Computed values

| Formula | Space group | Theory | Calculated band gap [eV] | observed |
|---|---|---|---|---|
| Cs2NiAs2 | Cmcm | HSE06 | 1.53 | - |
| LaY5S6 | C2/m | HSE06 | 0.00 | - |
| Cs2CuNbSe4 | Fddd | HSE06 | 2.54 | - |
| gold sulfide (AuS) | C2/m | HSE06 | 0.97 | - |
| SrCa3Rh | Pm | r²SCAN | 0.00 | - |
| lanthanum iridium palladium antimonide (LaIrPdSb₂) | P4/nmm | HSE06 | 0.00 | - |
| nickel technetium oxide (NiTc₂O₈) | C2/m | r2SCAN+U+rVV10 | 2.97 | - |
| C20H28MgNa2O26 | C2/m | HSE06 | 3.57 | - |
| platinum telluride (PtTe₂) | R3̄m | HSE06 | 0.00 | PtTe2 (layered 1T, P-3m1): band gap 0.5 eV (monolayer, scanning tunneling spectroscopy) |
| Np2BrCl5 | Pm | r2SCAN+U | 2.61 | - |
| Sc₄NIBr₄ | C2/m | HSE06 | 0.00 | - |
| potassium lithium lead oxide (KLiPbO₃) | P2₁/m | r²SCAN | 1.72 | - |
| K3PaSe8 | I-42m | HSE06 | 2.10 | - |
| strontium ytterbium manganese oxide (Sr₃YbMn₂O₈) | Amm2 | HSE06 | 0.00 | - |
| yttrium tin sulfide (Y₂SnS₄) | C2/m | r2SCAN+rVV10 | 1.10 | - |
| barium strontium tin antimonide (Ba₂SrSn₂Sb₄) | C2/m | HSE06 | 0.00 | - |